PBEsol run on CsGdTe4 [P4/nbm], (100) surface, 13.5 Å film finished: mean nearest-neighbour (NN) spacing = 3.027 Å, distance between the top and bottom atomic planes of the slab = 12.05 Å, minimum nearest-neighbour distance = 2.798 Å
r2SCAN run on HfZrMoIr [F-43m], neutral Ir vacancy, 32-atom cell finished: near-Fermi-level density of states (DOS, window half-width ≈ 0.4 eV) = 0.861 states/eV per atom
SCAN run on Nb2BGe [P6_3/mmc, No. 194], Ga_Ge, 1 in 8 finished: near-Fermi-level density of states (DOS, window half-width ≈ 0.4 eV) = 0.432 states/eV per atom
PET-OMAD-S (machine-learned potential) run on (1 1 0)-oriented Ag2Cu3 surface [P4/nmm, No. 129], 8.1 Å film finished: surface energy per unit area = 1.42 J/m2
SOGGA run on Ga3Al3AsSb5 [Pm, No. 6], Sn_Ga (site 1 of 3), 1 in 6 (remark: doubtful) finished: substitution energy E_sub = 0.74 eV
rVV10 run on GaS [R-3m, No. 166], Ru_Ga, 1 in 14 finished: substitution energy E_sub = 2.69 eV
r2SCAN+D3(BJ) run on 4H-GaSe, Bi_Se (site 3 of 4), 1 in 24 (remark: doubtful) finished: calculated max. energy gap near EF = 0.871 eV [observed: GaSe (P63mc): band gap 2.3 eV (film, 3 layers, 77 K, scanning tunnelling spectroscopy)]
OFR2 run on KZrTe2 [R3m, No. 160] finished: near-Fermi-level density of states (DOS, window half-width ≈ 0.4 eV) = 0.565 states/eV per atom